VPd3 (P63/mmc, No. 194), (0001) biaxial strain, ε = +1.5%
functional: DFT (PBEsol)
atomic volume: 14.3 Å3/atom
experiment: unstrained VPd3 (I4/mmm): volume = 14.34 Å³/atom (diffraction)